Calculated properties

skutterudite-type NiP3 (compare: mixture) was studied in DFT-LDA, where its LDA equilibrium volume equals 14.18 A^3/atom and its LDA-calculated formation enthalpy ΔHf at 0 K equals -0.431 eV/atom. In experiments on NiP3 (Im-3), the volume is 14.92 Å³/atom (diffraction) and the formation enthalpy is -48 kcal/mol (298 K). ScCoRuSi (F-43m, #216) (compare: mixture) was studied in DFT-LDA, where its LDA equilibrium volume equals 12.63 A^3/atom and its LDA-calculated formation enthalpy ΔHf at 0 K equals -0.734 eV/atom. SrO2 (I4/mmm, #139) (compare: structure) was studied in DFT-LDA, where its LDA equilibrium volume equals 13.01 A^3/atom and its LDA-calculated formation enthalpy ΔHf at 0 K equals -2.256 eV/atom. Measurements on SrO2 (I4/mmm) find a volume of 13.76 Å³/atom (diffraction) and a formation enthalpy of -153.6 kcal/mol (298 K). Al3O4(OH) (Cc, #9) (compare: mixture) was studied in DFT-LDA, where its LDA equilibrium volume equals 7.79 A^3/atom and its LDA-calculated formation enthalpy ΔHf at 0 K equals -3.057 eV/atom.